First-principles data

DFT-PBEsol gives CoRuPt2Ni6Al6 (space group Imm2) a D(E) averaged from about 0.4 eV below to about 0.4 eV above E_F of 0.656 states/eV per atom, a maximum phonon frequency at Γ (simulation cell) of 409.4 cm⁻¹ and an alloy formation enthalpy from the Amm2 parent compounds CoPtNi3Al3 and RuPtNi3Al3 of 1.070 meV atom⁻¹.
mTASK predicts that a Mo-for-Ti substitution (Mo_Ti) in γ-titanium aluminide (1/16 substitution) has a D(E) averaged from about 0.4 eV below to about 0.4 eV above E_F of 0.693 states/eV per atom.
DFT-PBEsol predicts that a neutral N-site vacancy (V_N) in Al3Sc3N2O6 (space group C2/m, monoclinic) (28 atoms per supercell, pure elements as reference) has a defect formation energy of 4.38 eV.
DFT-PBEsol gives Rh2Tl2Cs4BrCl11 (space group P4mm, tetragonal) (well-separated dopants) an E(pair) − E(isolated defects) of 0.040 eV.
DFT-r2SCAN gives tetragonal barium peroxide a volume per atom of 16.6 A^3/atom. Experiment gives it a volume of 16.52 Å³/atom (diffraction).
DFT-r2SCAN gives a Se-for-As substitution (Se_As) (site 1 of 4) in Al4GaNAs4 (space group Cm, monoclinic) (1/20 substitution) a lattice parameter a of 12.72 Å, a unit-cell parameter b of 3.831 Å, a c-axis length of 9.400 Å, an average nearest-neighbor distance at the 4-coordinate dopant site of 2.538 Å and an atomic volume change ΔΩ/Ω_0 of 0.156 %.
DFT-PBEsol predicts that SnY4Te4 (space group C2/m, monoclinic) has a D(E) averaged from about 0.2 eV below to about 0.2 eV above E_F of 0.165 states/eV per atom.
DFT-HSE06 predicts that a neutral Te-site vacancy (V_Te) (site 2 of 9) in a sheet of InBi3Sb2Te9 (30 atoms per supercell) has a vertical distance between the top and bottom atoms of 7.543 Å, a mean outward relaxation of the nearest neighbours around the defect of 0.130 Å and a displacement d_max of the most displaced host atom of 0.543 Å.
r2SCAN+D3(BJ)-ATM gives the (101) surface plane of InAu2 (space group I4/mcm, tetragonal) (9.1-Å-thick slab) a computed bandgap energy of 0.00 eV.
DFT (LDA) gives the (0001) surface plane of Rh9TaPu2 (space group P-3m1, trigonal) (13.6-Å-thick slab) an electron work function of 4.29 eV.
DFT (LDA) predicts that a neutral O vacancy in Cu6BiO8 (space group Fm-3m) (30-atom cell) has a D(E) averaged from about 0.4 eV below to about 0.4 eV above E_F of 0.540 states/eV per atom.
DFT-r2SCAN gives a neutral La vacancy in CaLaIr (space group Pnma) (24-atom cell) a mean outward relaxation of the nearest neighbours around the defect of 0.221 Å and a displacement d_max of the most displaced host atom of 0.558 Å.
DFT-PBEsol predicts that a neutral I-site vacancy (V_I) (site 1 of 2) in CoY7I12 (space group R-3, rhombohedral) (40 atoms per supercell) (remark: doubtful) has a net spin magnetic moment per cell of 0.020 μB and a maximum local spin moment of 0.107 μB.
DFT-HSE06 predicts that the (100) surface plane of ReCs3O4 (space group I-42m, tetragonal) (16.8-Å-thick slab) has a CBM depth below vacuum of 1.64 eV.
HSE06+D3(BJ) gives an isolated sheet of Ni2TaTe3 (space group P2_1/m, monoclinic) (1-layer) a computed bandgap energy of 0.00 eV.
DFT-r2SCAN gives a neutral Ta vacancy (next to 4 Pd, 6 Ta and 4 W) in Ta5W4Pd (space group P4/mmm) (40-atom cell) a D(E) averaged from about 0.4 eV below to about 0.4 eV above E_F of 0.675 states/eV per atom.
DFT-HSE06 predicts that a B-for-C substitution (B_C) (site 1 of 3) in AlW2Ti2C3 (space group P6_3mc, hexagonal) (4.17% B substitution) has a D(E) averaged from about 0.4 eV below to about 0.4 eV above E_F of 0.205 states/eV per atom.
WC predicts that the (100) surface plane of ordered GaAs0.5Sb0.5 (space group P2_1, monoclinic) (11.4-Å-thick slab) (remark: doubtful: it includes the strain energy of another functional's geometry) has a surface energy σ of 0.46 J/m^2.
DFT-PBEsol gives the (110) surface plane of Ni2Co7Ir (space group C2/m, monoclinic) (9.8-Å-thick slab) an electron work function of 4.53 eV.
DFT-PBEsol predicts that Zn3AuIr2 (space group P4/mmm, tetragonal) has a lowest zone-center optical phonon frequency (negative if imaginary) of 77.56 cm⁻¹.
DFT-PBEsol gives InAu5Cu3 (space group Cm, monoclinic) an avg. distance from Au to its 12 NNs of 2.825 Å and an avg. distance from Cu to its 12 NNs of 2.800 Å.
DFT-PBEsol gives a W-for-Zr substitution (W_Zr) in InFe2Zr2 (space group P4/mbm, tetragonal) (1/12 substitution) a lattice parameter a of 7.079 Å, a c-axis length of 3.338 Å, an average nearest-neighbor distance at the 6-coordinate dopant site of 2.549 Å and an atomic volume change ΔΩ/Ω_0 of -1.490 %.
SCAN gives IrCoNi2Al4 (space group I4mm) a D(E) averaged from about 0.4 eV below to about 0.4 eV above E_F of 0.473 states/eV per atom.
DFT-PBEsol predicts that LuYO3 (space group R3c, rhombohedral) has a lowest zone-center optical phonon frequency (negative if imaginary) of 125.0 cm⁻¹.